{"compound": "NiPtB2", "space_group": "Pmn21, orthorhombic", "method": "HSE06", "cell volume per atom [Å³/atom]": 9.5}
{"compound": "MgSr", "space_group": "Pm-3m, cubic", "method": "HSE06", "cell volume per atom [Å³/atom]": 37.5}
{"compound": "GaAlTe3", "space_group": "Cc, monoclinic", "system": "-2% equibiaxial strain in (100)", "method": "HSE06", "cell volume per atom [Å³/atom]": 31.4}
{"compound": "BaHfN2", "space_group": "I-42d", "method": "PBEsol", "cell volume per atom [Å³/atom]": 18.6}
{"compound": "MgZnO2", "space_group": "P-4m2", "system": "+1% uniaxial strain along [001]", "method": "PET-MAD-S 1.6 (machine-learned potential)", "cell volume per atom [Å³/atom]": 11.8}
{"compound": "TiTaCo2Si2", "space_group": "Amm2", "system": "-1.2% biaxial strain in the (010) plane", "method": "MS1", "cell volume per atom [Å³/atom]": 12.8}
{"compound": "cubic lead scandium niobate", "method": "r²SCAN+rVV10+SOC", "cell volume per atom [Å³/atom]": 13.3}
{"compound": "Ga2BNSb2", "space_group": "Imm2, orthorhombic", "method": "PET-MAD-S 1.6 (machine-learned potential)", "cell volume per atom [Å³/atom]": 18.2}
{"compound": "PbGa2MgN4", "space_group": "I-42m, tetragonal", "method": "PBEsol", "cell volume per atom [Å³/atom]": 13.1}
{"compound": "Mn4FeNi3", "space_group": "Fmm2", "method": "r2SCAN", "remark": "doubtful: the cell isn't fully relaxed", "cell volume per atom [Å³/atom]": 12.2}
{"compound": "cubic mercury telluride", "space_group": "F-43m, cubic", "system": "-1.5% equibiaxial strain in (001)", "method": "BEEF-vdW", "cell volume per atom [Å³/atom]": 37.9, "observed": "unstrained HgTe (F-43m): volume 33.50 Å³/atom (diffraction)"}
{"compound": "CuZnAs", "space_group": "P63mc", "method": "HSE12s", "cell volume per atom [Å³/atom]": 18.2}
{"compound": "Mo2N (dimolybdenum nitride)", "space_group": "R-3m, rhombohedral", "system": "at 2 GPa", "method": "LDA", "cell volume per atom [Å³/atom]": 11.5, "observed": "Mo2N (I41/amd) at ambient pressure: volume 11.76 Å³/atom (diffraction)"}
{"compound": "Sn4HgSeTe4", "space_group": "I4mm, tetragonal", "method": "HISS", "cell volume per atom [Å³/atom]": 30.5}
{"compound": "In4ZnSb4S", "space_group": "R3m, rhombohedral", "method": "HSE12s", "cell volume per atom [Å³/atom]": 32.3}
{"compound": "Al2La2SeS3", "space_group": "Pm, monoclinic", "method": "r2SCAN", "cell volume per atom [Å³/atom]": 22.4}
{"compound": "B1 strontium oxide", "system": "-2.4% equibiaxial strain in (110)", "method": "PET-OMAD-S (machine-learned potential)", "cell volume per atom [Å³/atom]": 16.3, "observed": "unstrained SrO (Fm-3m): volume 17.19 Å³/atom (298 K, diffraction)"}
{"compound": "Zn2MgO3", "space_group": "I4/mmm, tetragonal", "system": "-0.8% equibiaxial strain in (001)", "method": "PBEsol", "cell volume per atom [Å³/atom]": 9.6}
{"compound": "Li6YLuAs4", "space_group": "C2/m", "method": "PET-OMat-S (machine-learned potential)", "cell volume per atom [Å³/atom]": 17.3}
{"compound": "AlGaCaSe2S2", "space_group": "P21, monoclinic", "system": "-1.6% equibiaxial strain in (010)", "method": "r²SCAN+D3(BJ)-ATM", "cell volume per atom [Å³/atom]": 23.6}
{"compound": "ZnMg3O", "space_group": "Pm-3m, cubic", "method": "PBEsol", "cell volume per atom [Å³/atom]": 15.1}
{"compound": "ordered Sn0.5Ge0.5", "space_group": "Cm, monoclinic", "method": "PET-MAD-S 1.6 (machine-learned potential)", "cell volume per atom [Å³/atom]": 27.6}
{"compound": "ZnHgBe2Te4", "space_group": "P3m1, trigonal", "method": "r2SCAN", "cell volume per atom [Å³/atom]": 27.1}
{"compound": "PtSrGe2Si", "space_group": "I4mm, tetragonal", "method": "SevenNet-0 (machine-learned potential)", "cell volume per atom [Å³/atom]": 20.3}
{"compound": "NiTiC", "space_group": "P-62m, hexagonal", "method": "SevenNet-l3i5 (machine-learned potential)", "cell volume per atom [Å³/atom]": 10.0}
{"compound": "InSCl", "space_group": "P3m1", "method": "HSE06+D3", "cell volume per atom [Å³/atom]": 28.7}
{"compound": "AgPd3", "space_group": "Cmmm, orthorhombic", "method": "PET-OMAD-S (machine-learned potential)", "cell volume per atom [Å³/atom]": 15.0}
{"compound": "AgCuY2Se4", "space_group": "Cm, monoclinic", "method": "r2SCAN", "cell volume per atom [Å³/atom]": 24.7}
{"compound": "MnScRbCl6", "space_group": "P312, trigonal", "method": "PBEsol", "cell volume per atom [Å³/atom]": 29.3}
{"compound": "Zn2P", "space_group": "Fm-3m, cubic", "method": "r²SCAN+rVV10", "cell volume per atom [Å³/atom]": 16.9}
{"compound": "Sn2Pt2La", "space_group": "I4/mmm, tetragonal", "method": "PBEsol", "cell volume per atom [Å³/atom]": 22.3}
{"compound": "SeS2 (selenium disulfide)", "space_group": "C2, monoclinic", "system": "under uniaxial strain of +1% in the [010] direction", "method": "r²SCAN+D3(BJ)", "cell volume per atom [Å³/atom]": 25.6}